Crystal & Symmetry & Case & Functional & Remark & Volume [Å³ per atom] & observed \\
\hline
Ga4Te2SeS & P3m1 & - & DFT-LDA & - & 25.7 & - \\
NaPSeTe & #156 & P = 4.5 GPa & GGA-PBEsol & - & 27.4 & - \\
Rb$_3$Cs$_3$O$_2$Br$_2$ & #69 & - & GGA-PBE & - & 37.8 & - \\
Ni$_6$FeMn & #123 & (001)-plane biaxial strain: -3% & PET-OMat-S (machine-learned potential) & - & 10.8 & - \\
Pt & #225 & - & GGA-PBEsol & - & 15.1 & volume 15.08 Å³/atom (diffraction) \\
trigonal Te & #152 & - & PBEsol+D3(BJ) & - & 29.9 & volume 33.94 Å³/atom (diffraction) \\
TaLuO$_4$ & #115 & - & GGA-PBE & - & 11.4 & TaLuO4 (P2/c): volume 11.92 Å³/atom (diffraction) \\
MoAlNb & #156 & - & MACE-MPA-0 (machine-learned potential) & - & 16.3 & - \\
MnP-type NiSi & - & - & GGA-PBE & - & 12.3 & volume 12.09 Å³/atom (diffraction) \\
wurtzite GaAs & - & - & rSCAN & - & 22.9 & GaAs (F-43m): volume 22.59 Å³/atom (diffraction) \\
PtPd2NiGe4 & Pm & -0.5% uniaxial strain along [100] & PET-OMat-S (machine-learned potential) & - & 16.0 & - \\
W3MoS8 & P-6m2 & -4.5% biaxial strain in the (0001) plane & GFN1-xTB (tight binding) & - & 15.9 & - \\
TaTiSiGe & #47 & -1% axial strain in the [100] direction & GGA-PBE & - & 15.9 & - \\
SnGeS$_4$ & #82 & +2.4% axial strain in the [100] direction & GGA-PBEsol & - & 25.8 & - \\
BaMnSb2 & I4/mmm & -0.75% uniaxial strain along [110] & GGA-PBE & - & 30.6 & unstrained BaMnSb2 (I4/mmm): volume 31.22 Å³/atom (diffraction) \\
SiO$_2$ & #33 & - & GGA-PBE & - & 15.5 & SiO2 (P3121): volume 12.58 Å³/atom (diffraction) \\
CdPb$_5$Te$_6$ & #12 & +1% axial strain in the [100] direction & GGA-PBEsol & - & 32.4 & - \\
Ta$_2$LiKO$_6$ & #146 & (0001)-plane biaxial strain: +1.5% & SevenNet-l3i5 (machine-learned potential) & - & 13.1 & - \\
LaRbAsCl & #160 & - & SevenNet-0 (machine-learned potential) & - & 34.3 & - \\
Fe$_3$Mo$_3$ZrGe$_6$ & #35 & - & PET-OMat-S (machine-learned potential) & not the ground state & 15.5 & - \\
Li2NbBiO6 & R-3 & +1.5% biaxial strain in the (0001) plane & GGA-PBE & - & 11.8 & - \\
NiFe$_3$ & #221 & - & SevenNet-l3i5 (machine-learned potential) & - & 11.6 & - \\
La6HgInC2 & P4/mmm & - & GGA-PBEsol & - & 27.3 & - \\
Ni$_2$CuTi & #160 & - & PET-OMat-S (machine-learned potential) & - & 12.3 & - \\